Computed values

SCAN0 predicts that tetragonal CaSnS₂ (No. 123) has a cell volume per atom of 24 A^3/atom.

rMS-RPBEl gives EuGe2-type barium disilicide (+0.75% biaxial strain in the (0001) plane) a cell volume per atom of 26 A^3/atom. As measured, unstrained BaSi2 (P-3m1) has a volume of 25.20 Å³/atom (diffraction).

vdW-DF3-opt2 gives trigonal Al₃NPAs (No. 156) (at 16 GPa) a cell volume per atom of 16 A^3/atom.

HSE06 hybrid DFT gives cubic CoSnGe (No. 216) a cell volume per atom of 17 A^3/atom.